Within DFT-PBEsol, orthorhombic NbTaGe4 in F222, No. 22 is found to have a calculated energy gap of 0.00 eV.
Within PBE+D3(BJ), monoclinic ScB7N8 in Cm, No. 8 (+3% strain along [010], no Poisson relaxation) is found to have an elastic strain energy of 18.03 meV per atom and a σ (uniaxial, tension positive) of 20.10 GPa.
Within DFT-r2SCAN, orthorhombic WNbSi4 in Amm2, No. 38 is found to have a DOS near E_F (about ±0.2 eV) of 0.524 states/eV per atom.
Within PET-OMat-S (machine-learned potential), MnPtNi6 in Fm-3m (+0.75% uniaxial strain along [001]) is found to have a volume per atom of 11.8 A^3/atom.
Within DFT-r2SCAN, WTaTe4 in P-3m1 (remark: doubtful: it includes the strain energy of another functional's geometry) is found to have a ΔH_f of -0.21 eV/atom.
Within DFT (LDA), NbPt2S6 in C2/m (remark: doubtful: it includes the strain energy of another functional's geometry) is found to have a ΔH_f of -0.63 eV/atom.
Within HSE06@PBE, trigonal Al2PAs in P3m1, No. 156 (+0.75% equibiaxial strain in (0001)) is found to have a calculated energy gap of 2.08 eV.
hexagonal Cr4TaHf in P63/mmc, No. 194 was studied in DFT-PBE, where its net magnetic moment μ equals 0.00 μB/atom.
cubic Cs2GeI6 in Fm-3m, No. 225 (at the lattice parameters of Cs2SnI6) was studied in MACE-MPA-0+D3(BJ) (machine-learned potential), where its bulk modulus K equals 10 GPa.
epsilon-ditungsten carbide (+2.4% equibiaxial strain in (10-10)) was studied in LAK, where its DOS near E_F (about ±0.2 eV) equals 0.576 states/eV per atom, its elastic strain energy equals 25.86 meV per atom and its direction-averaged in-plane stress σ_ip (positive for tension) equals 13.52 GPa.
tetragonal SnNbPb2O6 in I4/m, No. 87 was studied in DFT-PBEsol, where its volume per atom equals 13.7 A^3/atom.
Within DFT-PBEsol, a 2D sheet of germanium carbide (uniaxial strain of -0.8% parallel to the shortest primitive vector) is found to have a minimum optical phonon frequency ω_min at the Γ point (imaginary modes negative) of 283.1 1/cm.
Within DFT-PBEsol, trigonal potassium hexafluorogermanate (under uniaxial strain of +1.5% in the [0001] direction) (remark: without LO-TO splitting) is found to have a maximum zone-center phonon frequency (no LO-TO splitting) of 582 1/cm. Experiment gives unstrained K2GeF6 (P-3m1) a highest zone-centre phonon of 630 cm⁻¹ (powder, Raman).
Within DFT-PBEsol, monoclinic magnesium titanate in C2/m, No. 12 is found to have a calculated energy gap of 2.78 eV. In the lab, MgTiO3 (geikielite, R-3) shows a band gap of 3.7 eV.
Within DFT-PBEsol, ceria (CeO2) in Fm-3m (-1% biaxial strain in the (001) plane) is found to have a minimum optical phonon frequency ω_min at the Γ point (imaginary modes negative) of 290.5 1/cm, a ⟨ε_∞⟩ of 7.771, a polarization-averaged long-wavelength refractive index of 2.788 and a n_e − n_o of 0.018. Experimentally, unstrained CeO2 (cubic, Fm-3m) has a refractive index of 2.2 (at 5000 nm). Experimentally, unstrained CeO2 (fluorite, Fm-3m) has an electronic permittivity of 5.31.
monoclinic magnesium germanium nitride in P21/c, No. 14 was studied in DFT-PBEsol, where its cell parameter a equals 5.538 Å, its unit-cell edge length b equals 6.521 Å, its c-axis lattice parameter equals 5.541 Å, its ρ equals 4.150 g/cm3, its average nearest-neighbor distance equals 1.915 Å and its conventional-cell β equals 92.02 degrees. Measurements on MgGeN2 (Pna21) find a density of 4.41 g/cm³ (X-ray density, X-ray powder diffraction).